DFT results

Formula	Space group	Case	measured	Method	Result
Ga2BaGe2O8	P21/c, No. 14	-	-	revPBE	calculated smallest valence-to-conduction band separation at the same k-point 3.31 eV
rocksalt YbP	-	-	-	rVV10	ΔH_f -1.23 eV per atom
Be	P63/mmc, No. 194	-	a = 2.27, c = 3.59 Å (hcp, 298 K)	revTPSS	lattice constant a 2.262 Å; c-axis length 3.558 Å
Ru2Ge3	P-4c2	-	volume = 14.76 Å³/atom (diffraction)	r2SCAN0	volume 14.8 Å³/atom
AgAsSe2	R-3m, No. 166	-	AgAsSe2 (rocksalt (B1), Fm-3m): band gap = 0.9 eV	hybrid DFT (HSE06)	calculated bandgap energy 0.39 eV
B2 CsI	-	-	formation enthalpy = -346.6 kJ/mol (B2, 298.15 K)	RPBE	ΔH_f -1.51 eV per atom
C15 Al2La	-	-	C11 = 144 GPa	DFT (PBE)	aggregate shear modulus 45.7 GPa; E_iso 112 GPa; Poisson coefficient ν in the isotropic approximation 0.221; elastic stiffness c11 138 GPa; elastic stiffness c12 31.2 GPa; elastic stiffness c13 31.2 GPa
beta-Ga2O3	C2/m, No. 12	-	volume = 10.44 Å³/atom (273 K, diffraction)	PBE0	volume 10.5 Å³/atom
K4Si23	Pm-3n	-	volume = 20.24 Å³/atom (diffraction)	SCAN	volume 20.0 Å³/atom
AuLaSb2	P4/nmm, No. 129	-	-	BLYP	ΔH_f -0.69 eV per atom
Nb5Ge3	I4/mcm	-	-	hybrid DFT (HSE06)	volume 16.5 Å³/atom
Th3P4-type Zr3N4	-	r²SCAN-relaxed geometry	band gap = 1.6 eV (cubic (c-Zr3N4))	QSGW	calculated bandgap energy 1.96 eV
Rh3Sc	Pm-3m, No. 221	-	volume = 14.81 Å³/atom (diffraction)	PBE0	volume 14.6 Å³/atom
LuNaS2	R-3m, No. 166	r²SCAN-relaxed geometry	-	r2SCANh	calculated smallest valence-to-conduction band separation at the same k-point 4.33 eV
zinc-blende CdSe	F-43m	-	CdSe (F-43m): Young's modulus = 53 GPa (film, on GaSb (211)B substrate, nanoindentation); CdSe (P63mc): shear modulus = 15.3 GPa, Poisson's ratio = 0.37	SCAN	aggregate shear modulus 16.2 GPa; E_iso 44.0 GPa; Poisson coefficient ν in the isotropic approximation 0.361; elastic stiffness c11 64.7 GPa; elastic stiffness c12 46.6 GPa; elastic stiffness c13 46.6 GPa
Sr4V2O4(Se2O5)(SeO3)4	Fdd2	on the r2SCAN structure	band gap = 2.66 eV (powder, UV-vis diffuse reflectance)	HSE06 with spin-orbit coupling	calculated smallest valence-to-conduction band separation at the same k-point 4.14 eV